B3NP2 (space group Imm2); PET-MAD-S 1.6 (machine-learned potential) (remark: without LO-TO splitting); ω_max(Γ) 980 cm-1
RuNiGaAl (space group Pmmm); optB86b-vdW; mean atomic volume 13 Å3/atom
Ba2CaV2O8 (space group R-3m); PET-OMat-S+D3(BJ) (machine-learned potential); mean atomic volume 15 Å3/atom
perovskite YRuO3, (010) plane strained biaxially by +2.4%; PBEsol; a 5.958 Å; lattice parameter b 7.330 Å; cell length c 5.241 Å; volumetric mass density 6.906 g/cm^3; mean nearest-neighbour distance 2.083 Å; shortest bond length from Ru to its first coordination sphere 1.997 Å [measured: YRuO3 (Pnma): a = 5.825, b = 7.554, c = 5.209 Å (300 K, synchrotron X-ray powder refinement, on the paper's own axes)]